* α-LiAlO₂ [No. 166], ε_biax = +0.5% in the (0001) plane: PET-OMat-S (machine-learned potential) (remark: without LO-TO splitting) highest Γ-point phonon frequency 692 cm^-1
* K2WO4 [Fd-3m]: PET-OMat-S (machine-learned potential) (remark: without LO-TO splitting) highest Γ-point phonon frequency 869 cm^-1; vs lab value: K2WO4 (C2/m): highest zone-centre phonon 927 cm⁻¹ (powder, Raman spectroscopy)